Q: What does B3PW91 give for BrCl₅K₂Te (I4mm) (+2.4% axial strain along [100] at fixed cross-section)?
A: The computed minimum vertical band gap is 3.755 eV.

Q: What does PET-OMAD-S (machine-learned potential) give for La₃Si₂Zn₄ (P-62m)?
A: The formation energy per atom is -0.52 eV atom⁻¹.

Q: What does PBEsol give for BZO (BaZrO₃) (R-3) (keeping the SrZrO₃ lattice)?
A: The second-order elastic constant C44 is 41.92 GPa, the ν_VRH is 0.336, the isotropic aggregate VP is 5.498 km/s, the transverse sound velocity vt of the polycrystalline aggregate is 2.731 km/s and the θD from elastic constants is 372.4 K.
As measured, unstrained BaZrO3 (Pm-3m) has a Poisson's ratio of 0.31 and a Debye temperature of 544 K (from elastic constants, ultrasonic pulse echo).

Q: What does HSE06 give for FeYZn₅ (P4/mmm) (remark: not the ground state)?
A: The average volume per atom is 18.6 Å³/atom.

Task: estimate the r2SCAN result for Mn2Fe5Pt (P4mm) (remark: doubtful: the cell isn't fully relaxed).
Answer: formation energy per atom -0.02 eV atom⁻¹

Task: estimate the HSE06 result for MgPb₃Se₃Te (Pmm2) (remark: doubtful: it includes the strain energy of another functional's geometry).
Answer: formation energy per atom -0.70 eV atom⁻¹

Q: What does PBE0 give for KAgZn2F6 (P4/mmm)?
A: The computed band-gap energy is 5.45 eV.

Q: What does PBEsol give for enargite-type copper selenophosphate?
A: The G_VRH is 30.34 GPa, the VRH Young's modulus is 80.25 GPa, the ν_VRH is 0.322, the isotropic aggregate VP is 4.549 km/s, the transverse sound velocity vt of the polycrystalline aggregate is 2.329 km/s and the θD from elastic constants is 286.4 K.